Task: estimate the r²SCAN+D3(BJ) result for ordered GaTe0.5Se0.5 [R3m].
Answer: calculated minimum direct band gap 0.864 eV
Measurements on GaTe0.5Se0.5 (alloy, monoclinic, C2/m) find a band gap of 1.8 eV (nanostructure, photoluminescence).

Task: estimate the r²SCAN result for ordered AlP0.5As0.5 [C2/m].
Answer: calculated minimum direct band gap 0.763 eV